Calculated properties

orthorhombic caesium triiodide (No. 62) by PBEsol+D3(BJ) (remark: doubtful: it includes the strain energy of another functional's geometry) → formation energy per atom -1.25 eV/atom [observed: formation enthalpy -361 kJ/mol, or -0.935 eV/atom (orthorhombic)]
As2S3 (P-1), sheet, 1 layer by PET-OMAD-S+D3(BJ) (machine-learned potential) → formation energy per atom -0.04 eV/atom
W3MoS4O4 (Cm) by r2SCAN (remark: doubtful: it includes the strain energy of another functional's geometry) → formation energy per atom -1.44 eV/atom
monoclinic BiSb₃S₃Te₃ (No. 8) by PET-OMat-S+D3(BJ) (machine-learned potential) → formation energy per atom -0.24 eV/atom
tetragonal Ga₃Ir (No. 136) by PET-OMat-S (machine-learned potential) → formation energy per atom -0.36 eV/atom [observed: formation enthalpy -165 kJ/mol (298 K, direct synthesis calorimetry)]
CsCl-type InRh by MACE-MPA-0 (machine-learned potential) → formation energy per atom -0.45 eV/atom
Ga2LaYO6 (R32) by r2SCAN → formation energy per atom -2.94 eV/atom
YInSi2O7 (C2) by PBE (remark: doubtful: it includes the strain energy of another functional's geometry) → formation energy per atom -2.74 eV/atom
cubic Ag₄Sc₃Mg (No. 229) by revTPSS (remark: doubtful: it includes the strain energy of another functional's geometry) → formation energy per atom -0.22 eV/atom
PtSnS₂TeSe, freestanding sheet by LDA → formation energy per atom -0.32 eV/atom
monoclinic TiHf₂C₃ (No. 10) by r2SCAN+rVV10 (remark: doubtful: it includes the strain energy of another functional's geometry) → formation energy per atom -1.09 eV/atom
monoclinic In₂Cd₃SiO₈ (No. 8) by rSCAN (remark: doubtful: it includes the strain energy of another functional's geometry) → formation energy per atom -1.75 eV/atom
Ti2Rh3Co3 (P-4m2) by PET-OMat-S (machine-learned potential) → formation energy per atom -0.45 eV/atom
monoclinic ordered Zr₀.₅Ti₀.₅PCl (No. 6) by r2SCAN+D3(BJ) → formation energy per atom -1.26 eV/atom
rhombohedral indium(II) selenide (No. 160), freestanding sheet, 1-layer-thick film by PBE+D3(BJ) → formation energy per atom -0.42 eV/atom
rhombohedral Bi₂Te₂Se (No. 166) by MACE-MPA-0 (machine-learned potential) (remark: doubtful: it includes the strain energy of another functional's geometry) → formation energy per atom -0.32 eV/atom [observed: formation enthalpy -112 kJ/mol]